Calculated properties

NbSn2S5Se (space group P3m1), uniaxially strained by -2.25% along [11-20] / r2SCAN+rVV10 / volume: 22.0 Å³ per atom
MoPd4 (space group I4/m), +2% isotropic strain within the (001) plane / MACE-MPA-0 (machine-learned potential) / volume: 15.5 Å³ per atom
HfVSi (space group P4/nmm) / PBEsol / volume: 15.7 Å³ per atom
TiTaCu5Pt (space group Pmm2) / r²SCAN / volume: 13.6 Å³ per atom
Cd3S2Te (space group Cm), +1.5% isotropic strain within the (001) plane / PET-OMat-S (machine-learned potential) / volume: 29.9 Å³ per atom
La3Ni2N3P2 (space group I4/mmm) / r²SCAN / volume: 15.5 Å³ per atom
RaPbCl6 (space group R-3) / HSE06 / volume: 29.1 Å³ per atom
MnFe2Sn (space group P4/mmm) / PBEsol / volume: 12.7 Å³ per atom
Cr3Au5 (space group Cmmm), at a pressure of 6 GPa / PET-OMat-S (machine-learned potential) (remark: not the ground state) / volume: 16.4 Å³ per atom
C5H11NO2 (space group P21/c), at a pressure of 2 GPa / rVV10 / volume: 7.3 Å³ per atom [experimental value: C5H11NO2 (P21/c) at ambient pressure: volume 8.79 Å³/atom (100 K, diffraction)]
SrMgCdSi2 (space group P42/mmc) / PET-OMat-S (machine-learned potential) / volume: 22.7 Å³ per atom
Au2CuZn (space group P4/mmm) / r²SCAN / volume: 15.1 Å³ per atom
Ti2Rh4Ni2B (space group I4/mmm), uniaxially strained by -1% along [110] / r²SCAN / volume: 12.6 Å³ per atom
AsS2 (space group P42nm) / rev-vdW-DF2 / volume: 27.4 Å³ per atom
Sc4PSeS2 (space group P2/m) / PET-OMat-S (machine-learned potential) / volume: 18.8 Å³ per atom
Zr2PtRu3Si4 (space group P-4m2) / HISS+SOC / volume: 15.3 Å³ per atom